{"formula": "Rh8Cu", "sg": "I4/mmm", "xc": "TM", "remark": "doubtful: it includes the strain energy of another functional's geometry", "E_form [eV atom⁻¹]": 0.06}
{"formula": "Al3Ag", "sg": "P63/mmc, No. 194", "xc": "PET-MAD-S 1.6 (machine-learned potential)", "mean atomic volume [Å³ per atom]": 17.6}
{"formula": "bismuth oxyselenide", "sg": "I4/mmm, No. 139", "case": "-2.4% [100] uniaxial strain", "measured": "unstrained Bi2O2Se (I4/mmm): electron mass = 0.13 m_e (in the basal plane, Shubnikov-de Haas oscillations)", "xc": "r²SCAN", "effective mass of electrons [m₀]": 0.19}
{"formula": "Ba4SbI5", "sg": "Immm", "case": "on the lattice of Ba4AsI5", "xc": "r²SCAN", "reciprocal of the direction-averaged inverse hole effective mass [m₀]": 0.668}
{"formula": "Cr2VTiN4", "sg": "Pmm2, No. 25", "case": "at 3 gigapascals", "xc": "HSE06", "remark": "doubtful", "calculated bandgap [eV]": 0.00}
{"formula": "hafnium dioxide", "sg": "Pbcn, No. 60", "case": "under uniaxial strain of +1.5% in the [001] direction, other dimensions fixed", "measured": "unstrained HfO2 (phase not stated): band gap = 5.68 eV (approximate value)", "xc": "evGW@r2SCAN", "calculated bandgap [eV]": 7.15}
{"formula": "Al2Cu4NbTi", "sg": "P4/mmm, No. 123", "case": "+2% isotropic strain within the (001) plane", "xc": "r²SCAN", "remark": "doubtful", "net magnetic moment μ [μB per atom]": 0.14}
{"formula": "Al2WZr2", "sg": "P4/mbm, No. 127", "xc": "HSE12s", "mean atomic volume [Å³ per atom]": 18.4}
{"formula": "CrSO6", "sg": "P4/mmm, No. 123", "xc": "PBEsol", "N(E) within ~0.2 eV of EF [states/eV per atom]": 0.534, "spin polarisation near the Fermi level [%]": 2.13, "maximum spin magnetic moment on a single atom [Bohr magnetons]": 0.565}
{"formula": "LiAg8", "sg": "P-3m1, No. 164", "case": "-2.25% [0001] uniaxial strain", "xc": "PBEsol", "mean atomic volume [Å³ per atom]": 16.3}
{"formula": "Zn4Hg3CdTe8", "sg": "P3m1, No. 156", "xc": "SOGGA", "remark": "doubtful: the gap is so narrow that the bands may be crossed or inverted", "calculated bandgap [eV]": 0.04}
{"formula": "InO", "sg": "P41212", "xc": "GLLB-SC", "reciprocal of the direction-averaged inverse hole effective mass [m₀]": 4.706}
{"formula": "In8As7Sb", "sg": "P-4m2, No. 115", "case": "+3.6% isotropic strain within the (001) plane", "xc": "r²SCAN", "length of lattice vector a [angstrom]": 9.043, "unit-cell edge length c [angstrom]": 5.902, "ρ_calc [g/cm³]": 5.383, "average nearest-neighbor distance [angstrom]": 2.682, "shortest As–neighbor distance in the first coordination shell [angstrom]": 2.667, "largest As–ligand distance in the first coordination shell [angstrom]": 2.704}
{"formula": "Fe6BSi2", "sg": "P-62m", "xc": "HSE06", "E_form [eV atom⁻¹]": -0.15}
{"formula": "gallium orthoniobate", "sg": "C2/m, No. 12", "measured": "a = 12.66, b = 3.792, c = 6.615 Å (diffraction, on the paper's own axes)", "xc": "r²SCAN", "length of lattice vector a [angstrom]": 12.51, "lattice parameter b [angstrom]": 3.796, "unit-cell edge length c [angstrom]": 6.631, "ρ_calc [g/cm³]": 5.022, "average nearest-neighbor distance [angstrom]": 1.885, "conventional-cell β [degrees]": 107.9}
{"formula": "Rh2LaO6", "sg": "P-31m, No. 162", "case": "-2.4% isotropic strain within the (10-10) plane", "xc": "PBEsol+DMFT", "calculated bandgap [eV]": 0.00}